Crystal & Space group & experimental value & Method & net magnetization [μB per atom] \\
\hline
HgCl$_{2}$ & Pnma & - & r²SCAN+rVV10 & 0.0 \\
cubic antiperovskite Ca$_{3}$SiO & - & - & r2SCAN & 0.0 \\
Cu2SO4 & Fddd & - & r²SCAN+D4 & 0.0 \\
La$_{2}$BeTiO$_{6}$ & R$\bar{3}$ & - & r2SCAN & 0.0 \\
Ti3Rh9Pt6H2 & C2 & - & r2SCAN & 0.0 \\
PbCuI$_{3}$ & P6$_{3}$mc & - & r²SCAN+rVV10 & 0.0 \\
Li2Cd3Cl8 & R-3m & - & r²SCAN+rVV10 & 0.0 \\
CsRaPt$_{4}$ & F$\bar{4}$3m & - & r²SCAN+rVV10 & 0.0 \\
PtGaAl & F$\bar{4}$3m & - & r2SCAN & 0.0 \\
ScIrAs & P4/nmm & - & r²SCAN+rVV10 & 0.0 \\
TlTcO4 & I41/a & - & r2SCAN & 0.0 \\
Cu$_{7}$Zn$_{4}$S$_{8}$ & R3m & - & r2SCAN & 0.0 \\
YTe$_{5}$ & Cmcm & - & r²SCAN+rVV10 & 0.0 \\
Ag$_{3}$TaS$_{4}$ & I$\bar{4}$2m & - & r²SCAN+rVV10 & 0.0 \\
Fe$_{2}$AlB$_{2}$ MAB phase & - & saturation moment per atom = 0.48 μB (2 K, saturation magnetisation) & r2SCAN & 0.6 \\
SiTe & R$\bar{3}$m & - & r²SCAN+D4 & 0.0 \\
ThBrCl & P$\bar{3}$m1 & - & r²SCAN+rVV10 & 0.0 \\
LaIr$_{3}$B$_{2}$ & C2/m & - & r2SCAN & 0.0 \\
K$_{2}$PdCl$_{4}$ & P4/mmm & - & r²SCAN+rVV10 & 0.0 \\
TlSn$_{2}$Br$_{5}$ & I4/mcm & - & r²SCAN+rVV10 & 0.0 \\
C40 CrSi$_{2}$ & - & - & r2SCAN & 0.0 \\
FeBr3 & R-3 & - & r²SCAN+rVV10 & 0.0 \\
C15 ZrFe$_{2}$ & Fd$\bar{3}$m & saturation moment per atom = 1.047 μB (4.2 K, saturation magnetization) & r2SCAN & 1.2 \\
Ba$_{3}$In$_{2}$O$_{5}$Cl$_{2}$ & I4/mmm & - & r2SCAN & 0.0 \\
Ra$_{3}$ClF$_{5}$ & R3m & - & r2SCAN & 0.0 \\
La$_{2}$C$_{2}$Te & Cmcm & - & r²SCAN+rVV10 & 0.0 \\
RbCdPO4 & P63 & - & r²SCAN+rVV10 & 0.0 \\
Sr$_{2}$ZnF$_{6}$ & Ccce & - & r2SCAN & 0.0 \\
NbCd3 & Pm-3m & - & r2SCAN & 0.0 \\
Rb$_{2}$GeTeO$_{6}$ & R3 & - & r2SCAN & 0.0 \\
ZrNbC$_{2}$ & R$\bar{3}$m & - & r2SCAN & 0.0 \\
rhombohedral SbI3 & R-3 & - & r²SCAN+D4 & 0.0 \\